Calculated properties

r²SCAN+rVV10 run on MgSbO2F [P21/m], -1% uniaxial strain along [001] (remark: without LO-TO splitting) finished: highest phonon wavenumber at q = 0 (without LO–TO splitting) = 693 cm⁻¹
EAM (force field) run on Pt-Au-Cu compound Pt3Au2Cu [P-3m1] (remark: without LO-TO splitting) finished: highest phonon wavenumber at q = 0 (without LO–TO splitting) = 229 cm⁻¹
PET-MAD-S 1.6 (machine-learned potential) run on CdPbF6 [R-3], +3% biaxial strain in the (0001) plane (remark: without LO-TO splitting) finished: highest phonon wavenumber at q = 0 (without LO–TO splitting) = 551 cm⁻¹
r2SCAN run on Ta-Nb-Mn compound TaNb2Mn3 [P4/mmm] (remark: without LO-TO splitting) finished: highest phonon wavenumber at q = 0 (without LO–TO splitting) = 311 cm⁻¹
HISS run on zirconium niobium arsenide ZrNbAs [I4/mmm], biaxially strained by -0.8% in the (001) plane (remark: without LO-TO splitting) finished: highest phonon wavenumber at q = 0 (without LO–TO splitting) = 309 cm⁻¹
r2SCAN run on lanthanum iron aluminum carbide La2Fe2Al2C [C2/m], biaxially strained by +1.6% in the (001) plane, cell otherwise fixed (remark: without LO-TO splitting) finished: highest phonon wavenumber at q = 0 (without LO–TO splitting) = 832 cm⁻¹
r²SCAN+D3(BJ)-ATM run on Lu3NbO7 [Cmcm] (remark: without LO-TO splitting) finished: highest phonon wavenumber at q = 0 (without LO–TO splitting) = 929 cm⁻¹
rev-vdW-DF2 run on 2H-WS2 [P6_3/mmc] (remark: without LO-TO splitting) finished: highest phonon wavenumber at q = 0 (without LO–TO splitting) = 430 cm⁻¹ [experiment: highest zone-centre phonon = 438.3 cm⁻¹ (powder, 300 K, infrared reflectance)]
PBEsol run on Al2B4N5P [R3] (remark: without LO-TO splitting) finished: highest phonon wavenumber at q = 0 (without LO–TO splitting) = 1199 cm⁻¹
r2SCAN run on Sn2CSi [P-6m2] (remark: without LO-TO splitting) finished: highest phonon wavenumber at q = 0 (without LO–TO splitting) = 563 cm⁻¹
r2SCAN run on Ti-Hg-Cu compound TiHg2Cu3 [P-3m1] (remark: without LO-TO splitting) finished: highest phonon wavenumber at q = 0 (without LO–TO splitting) = 218 cm⁻¹
PBEsol run on lanthanum scandium nitride LaScN2 [P3m1] (remark: without LO-TO splitting) finished: highest phonon wavenumber at q = 0 (without LO–TO splitting) = 544 cm⁻¹
HSE06 run on MgV2O6 [C2/m], -0.8% biaxial strain in the (010) plane (remark: without LO-TO splitting) finished: highest phonon wavenumber at q = 0 (without LO–TO splitting) = 1061 cm⁻¹ [experiment: unstrained MgV2O6 (C2/m): highest zone-centre phonon = 925 cm⁻¹ (powder, Raman)]
r2SCAN run on In2Al2P3As [R3m], +3% biaxial strain in the (0001) plane, other dimensions held (remark: without LO-TO splitting) finished: highest phonon wavenumber at q = 0 (without LO–TO splitting) = 422 cm⁻¹
PBEsol run on Ni-Al compound NiAl5 [C2/m] (remark: without LO-TO splitting) finished: highest phonon wavenumber at q = 0 (without LO–TO splitting) = 396 cm⁻¹
PBEsol run on L10 FePt [P4/mmm] (remark: without LO-TO splitting) finished: highest phonon wavenumber at q = 0 (without LO–TO splitting) = 240 cm⁻¹
PBEsol run on ε-TiO, biaxially strained by -2.4% in the (10-10) plane, cell otherwise fixed (remark: without LO-TO splitting) finished: highest phonon wavenumber at q = 0 (without LO–TO splitting) = 630 cm⁻¹
PET-OMat-S (machine-learned potential) run on Mg-Nb-Ni compound MgNb2Ni3 [P4/mmm], using the MgNb2Ir3 cell parameters (remark: without LO-TO splitting) finished: highest phonon wavenumber at q = 0 (without LO–TO splitting) = 189 cm⁻¹
r2SCAN run on manganese titanium fluoride MnTiF6 [Fm-3m], +2% axial strain in the [111] direction (remark: without LO-TO splitting) finished: highest phonon wavenumber at q = 0 (without LO–TO splitting) = 638 cm⁻¹
r2SCAN run on strontium iron gold oxide Sr2FeAuO6 [R-3] (remark: not the ground state; doubtful; without LO-TO splitting) finished: highest phonon wavenumber at q = 0 (without LO–TO splitting) = 574 cm⁻¹
EAM (force field) run on MoSi2-type Ti2Pd [I4/mmm], -0.75% uniaxial strain along [100] (remark: without LO-TO splitting) finished: highest phonon wavenumber at q = 0 (without LO–TO splitting) = 252 cm⁻¹
optB86b-vdW run on francium palladium hydride Fr2PdH6 [Fm-3m] (remark: without LO-TO splitting) finished: highest phonon wavenumber at q = 0 (without LO–TO splitting) = 1883 cm⁻¹
r2SCAN run on Ti-Nb-Ru-Al compound TiNbRu3Al [Amm2] (remark: without LO-TO splitting) finished: highest phonon wavenumber at q = 0 (without LO–TO splitting) = 330 cm⁻¹
EAM (force field) run on hcp Ni [P6_3/mmc] (remark: without LO-TO splitting) finished: highest phonon wavenumber at q = 0 (without LO–TO splitting) = 309 cm⁻¹
PBEsol run on barium calcium lead selenide Ba2CaPbSe4 [P2/m] (remark: without LO-TO splitting) finished: highest phonon wavenumber at q = 0 (without LO–TO splitting) = 182 cm⁻¹
PET-OMAD-S (machine-learned potential) run on Pt-Pd compound Pt4Pd [R-3m] (remark: without LO-TO splitting) finished: highest phonon wavenumber at q = 0 (without LO–TO splitting) = 205 cm⁻¹
r2SCAN run on Al6As5Sb [P3m1] (remark: without LO-TO splitting) finished: highest phonon wavenumber at q = 0 (without LO–TO splitting) = 391 cm⁻¹
HSE06 run on Mo-Co compound MoCo [P4/mmm], biaxially strained by +2% in the (001) plane, cell otherwise fixed (remark: without LO-TO splitting) finished: highest phonon wavenumber at q = 0 (without LO–TO splitting) = 231 cm⁻¹
SevenNet-l3i5 (machine-learned potential) run on tantalum niobium molybdenum carbide Ta2NbMoC3 [R3m] (remark: without LO-TO splitting) finished: highest phonon wavenumber at q = 0 (without LO–TO splitting) = 613 cm⁻¹
r²SCAN+D3(BJ) run on vanadium telluride VTe2 [P6_3mc] (remark: without LO-TO splitting) finished: highest phonon wavenumber at q = 0 (without LO–TO splitting) = 267 cm⁻¹
PET-OMat-S+D3(BJ) (machine-learned potential) run on CsGeP [P3m1] (remark: without LO-TO splitting) finished: highest phonon wavenumber at q = 0 (without LO–TO splitting) = 319 cm⁻¹
r2SCAN run on Ti-Ni-Al compound TiNiAl [P6_3/mmc] (remark: without LO-TO splitting) finished: highest phonon wavenumber at q = 0 (without LO–TO splitting) = 365 cm⁻¹